Computed values

When Ta6Te3S in Amm2 (uniaxially strained by -3% along [010], zero transverse strain) is calculated with r2SCAN+D3(BJ), the density of states N(E) averaged over approximately EF ± 0.2 eV is 0.559 states/eV per atom and the σ_uniaxial (tensile > 0) is -7.745 GPa.
When TaHfWMo in P4mm is calculated with HSE06 hybrid DFT, the formation enthalpy is 0.1 eV/atom.
We ran N12-SX on HP1-SiS2 and found that its computed direct band gap is 4.570 eV.
When NaSnAs in P3m1 is calculated with RPA@r2SCAN, the formation enthalpy is -0.4 eV/atom.
When Sr2AlNbO6 in Fm-3m is calculated with HSE06+BSE, the exciton binding energy (lowest direct state) is 0.751 eV and the real part of the complex refractive index at 589 nm with excitonic effects is 2.186.
We ran HSE06 hybrid DFT on Ba3CaFeRuO9 in P3m1 and found that its magnetic moment per atom is 0.4 μ_B/atom.
We ran HSE06 hybrid DFT on Mg2Zn3STe4 in R3m (ε_biax = +0.5% in the (11-20) plane) and found that its computed direct band gap is 2.070 eV.
When Ir5Co in P4/mmm is calculated with r2SCAN meta-GGA, the unit-cell parameter a is 2.704 Å, the cell parameter along the c axis is 11.23 Å, the ρ_calc is 20.62 g/cc, the average nearest-neighbour interatomic distance is 2.653 Å and the average distance from Co to its 12 nearest neighbors is 2.636 Å.
We ran r2SCAN meta-GGA on MgTiIrAl in F-43m (ε_biax = +1.6% in the (001) plane) and found that its computed direct band gap is 1.430 eV.
When Ca4CoCuAg2N2 in I4/mmm (at the lattice parameters of Sr4CoCuAg2N2) is calculated with r2SCAN+rVV10, the density of states N(E) averaged over approximately EF ± 0.2 eV is 0.439 states/eV per atom, the electron spin polarization in an energy window around EF is -24.23 % and the largest on-site spin moment is 1.662 μB.
When MgScGa2 in P4/mmm is calculated with HSE06 hybrid DFT (remark: doubtful), the Fermi velocity averaged over the Fermi surface is 9.678 10⁵ m/s.
When Cs2PbZn2S4 in C2/m is calculated with MACE-MPA-0+D3(BJ) (machine-learned potential), the incompressibility is 28 GPa.
We ran r2SCAN meta-GGA on Al4PAs2Sb in R3m and found that its computed band gap is 0.7 eV.
We ran DFT (PBEsol) on Ta5As2P3 in P-6m2 and found that its lowest zone-center optical phonon frequency (negative if imaginary) is 79.76 cm^-1.
When Mg3TiPd4 in P4/mmm is calculated with TPSS, the computed band gap is 0.0 eV.
We ran DFT (PBEsol) on Cd3SSeTe in Imm2 (remark: without LO-TO splitting) and found that its highest phonon wavenumber at q = 0 (without LO–TO splitting) is 246 cm^-1.
In experiments on HgO2 (Pbca) at ambient pressure, the volume is 14.62 Å³/atom (diffraction). We ran MACE-MPA-0 (machine-learned potential) on HgO2 in Pa-3 (P = 5 GPa) and found that its V/N is 14 Å3/atom.
When K2BaS2 in I4/mmm is calculated with r2SCAN meta-GGA, the V/N is 30 Å3/atom.
We ran HSE06 hybrid DFT on K2MgH3F in Immm (+2% biaxial strain in the (001) plane, other dimensions held) and found that its computed direct band gap is 4.966 eV.
When PdRh2Zn in I-4m2 is calculated with r2SCAN meta-GGA, the basal-plane resistivity due to electron-phonon scattering at 300 K is 25.78 uOhm cm, the c-axis electron-phonon resistivity at 300 K is 66.40 uOhm cm, the EPC constant λ is 0.357 and the 300 K electron mean free path is 5.527 nm.
We ran r2SCAN+D3(BJ) on PdNO2F6 in Cmmm (P = 1.5 GPa) and found that its unit-cell parameter a is 6.367 Å, its b lattice parameter is 6.799 Å, its cell parameter along the c axis is 5.439 Å, its ρ_calc is 3.758 g/cc, its average nearest-neighbour interatomic distance is 1.645 Å and its mean Pd-site bond distance (CN = 6) is 1.874 Å.
When Li4RaSb2 in R-3m (ε_biax = -1% in the (0001) plane) is calculated with PET-MAD-S 1.6 (machine-learned potential), the lowest zone-center optical phonon frequency (negative if imaginary) is 46.11 cm^-1.
When CdPd2Cu in Fm-3m is calculated with DFT (PBEsol), the density of states N(E) averaged over approximately EF ± 0.2 eV is 0.228 states/eV per atom, the Fermi velocity averaged over the Fermi surface is 8.290 10⁵ m/s, the isotropic shear modulus μ (Hill approximation) is 36.03 GPa, the modulus of elasticity (Hill average) is 100.4 GPa, the elastic tensor component C11 is 169.8 GPa and the elastic tensor component C12 is 150.7 GPa.
When tetragonal CsN3 is calculated with r2SCAN+D3(BJ)-ATM, the lowest zone-center optical phonon frequency (negative if imaginary) is 43.47 cm^-1, the average high-frequency dielectric constant is 2.573, the isotropically averaged refractive index n(λ → ∞) is 1.604 and the refractive index difference ne − no is -0.173.